Simulation summary

formula  case  theory  volume [Å³/atom]  measured
hcp platinum  -  MS2  15.0  Pt (Fm-3m): volume = 15.08 Å³/atom (diffraction)
ruthenium  under biaxial strain of +1.5% in the (10-10) plane  GGA-PBE  14.0  unstrained Ru (P63/mmc): volume = 13.57 Å³/atom (diffraction)